## CaNiCoC2 (space group I-4m2)
HISS results
D(E) averaged from about 0.2 eV below to about 0.2 eV above E_F: 0.280 states/eV per atom
Hill-averaged shear modulus G_H: 67.97 GPa
polycrystalline Young's modulus (Hill): 177.6 GPa
elastic constant C11: 343.8 GPa
elastic constant C12: 93.60 GPa
elastic constant C13: 69.03 GPa

## cubic perovskite SrNbO3 (space group Pm-3m), +1% biaxial strain in the (001) plane
PBEsol results
D(E) averaged from about 0.2 eV below to about 0.2 eV above E_F: 0.242 states/eV per atom
strain energy: 2.958 meV/atom
⟨σ_∥⟩ (tension positive): 3.814 GPa

## KGaOS (space group Pmm2), on the lattice of KGaOSe
r2SCAN+D4 results
D(E) averaged from about 0.2 eV below to about 0.2 eV above E_F: 0.079 states/eV per atom

## BaHgIn (space group C2/m)
WC results
D(E) averaged from about 0.2 eV below to about 0.2 eV above E_F: 0.568 states/eV per atom

## WAu5 (space group P-62m), +2.4% biaxial strain in the (0001) plane, other dimensions held
PBEsol results
D(E) averaged from about 0.2 eV below to about 0.2 eV above E_F: 0.594 states/eV per atom
strain energy: 25.02 meV/atom
⟨σ_∥⟩ (tension positive): 9.307 GPa

## YPt2Ge2 (space group P4/nmm), at 9 GPa
HSE06 results
D(E) averaged from about 0.2 eV below to about 0.2 eV above E_F: 0.346 states/eV per atom

## Ag9Cu (space group C2/m), +2% uniaxial strain along [001]
r2SCAN results
D(E) averaged from about 0.2 eV below to about 0.2 eV above E_F: 0.239 states/eV per atom
strain energy: 1.352 meV/atom
uniaxial stress (tension positive): 1.141 GPa

## Si4GeSn3 (space group P3m1), +1.6% biaxial strain in the (0001) plane
N12 results
D(E) averaged from about 0.2 eV below to about 0.2 eV above E_F: 0.034 states/eV per atom
strain energy: 5.772 meV/atom
⟨σ_∥⟩ (tension positive): 2.355 GPa

## BaPbNCl (space group Pmm2), at 3 GPa
HSE06 results
D(E) averaged from about 0.2 eV below to about 0.2 eV above E_F: 0.175 states/eV per atom
average v_F: 3.621 10⁵ m/s

## ZrTi2Se6 (space group P-31m)
r2SCAN+D3(BJ) results
D(E) averaged from about 0.2 eV below to about 0.2 eV above E_F: 0.136 states/eV per atom

## Hf4InC2As (space group P-6m2)
PBEsol results
D(E) averaged from about 0.2 eV below to about 0.2 eV above E_F: 0.401 states/eV per atom

## NbV5 (space group Cmmm), -0.5% biaxial strain in the (001) plane
HSE06 results
D(E) averaged from about 0.2 eV below to about 0.2 eV above E_F: 1.173 states/eV per atom
strain energy: 0.589 meV/atom
⟨σ_∥⟩ (tension positive): -1.318 GPa

## CoPt5 (space group P4/mmm)
r2SCAN+SOC results
D(E) averaged from about 0.2 eV below to about 0.2 eV above E_F: 1.177 states/eV per atom
highest spin moment of any atom: 2.165 μB
magnitude of the largest atomic orbital magnetic moment: 0.066 μB

## CoTaMo4 (space group Cmmm)
rMS-RPBEl results
D(E) averaged from about 0.2 eV below to about 0.2 eV above E_F: 0.861 states/eV per atom
spin polarisation near the Fermi level: 12.79 %
highest spin moment of any atom: 1.743 μB

## Mg3Pd4In2 (space group P-3m1)
HSEsol results
D(E) averaged from about 0.2 eV below to about 0.2 eV above E_F: 0.285 states/eV per atom

## ZrCu4Ga (space group F-43m)
PBEsol results
D(E) averaged from about 0.2 eV below to about 0.2 eV above E_F: 0.646 states/eV per atom
Hill-averaged shear modulus G_H: 22.65 GPa
polycrystalline Young's modulus (Hill): 64.66 GPa
elastic constant C11: 152.5 GPa
elastic constant C12: 146.7 GPa
elastic constant C44: 62.21 GPa

## YAg (space group Cmcm)
optB88-vdW results
D(E) averaged from about 0.2 eV below to about 0.2 eV above E_F: 0.981 states/eV per atom
average v_F: 3.013 10⁵ m/s

## L12 VPt3, +3% biaxial strain in the (001) plane, other dimensions held
LDA (VWN) results
D(E) averaged from about 0.2 eV below to about 0.2 eV above E_F: 1.183 states/eV per atom
spin polarisation near the Fermi level: 75.09 %
highest spin moment of any atom: 1.364 μB
expt.: unstrained VPt3 (phase not stated): ordered moment 1 μB (for V, 1.7 K, atomically ordered)

## NbMn2Te6 (space group C2/m), -0.8% biaxial strain in the (010) plane
r2SCAN+rVV10 results
D(E) averaged from about 0.2 eV below to about 0.2 eV above E_F: 0.577 states/eV per atom
spin polarisation near the Fermi level: 5.20 %
highest spin moment of any atom: 3.317 μB

## LaCr2SiGeC (space group P4mm)
WC results
D(E) averaged from about 0.2 eV below to about 0.2 eV above E_F: 0.750 states/eV per atom
spin polarisation near the Fermi level: 12.56 %
highest spin moment of any atom: 1.175 μB

## PdCo2Sn4 (space group C2/m)
HSE06 results
D(E) averaged from about 0.2 eV below to about 0.2 eV above E_F: 0.371 states/eV per atom

## MgMnGe (space group P4/nmm)
WC results
D(E) averaged from about 0.2 eV below to about 0.2 eV above E_F: 0.540 states/eV per atom
spin polarisation near the Fermi level: -24.98 %
highest spin moment of any atom: 2.155 μB
expt.: ordered moment 3.3 μB (powder, for Mn, 2 K, neutron diffraction)

## MoCu2 (space group I4/mmm)
MS2 results
D(E) averaged from about 0.2 eV below to about 0.2 eV above E_F: 0.655 states/eV per atom
average v_F: 5.134 10⁵ m/s

## In3AlN2As2 (space group Cm)
AM05 results
D(E) averaged from about 0.2 eV below to about 0.2 eV above E_F: 0.053 states/eV per atom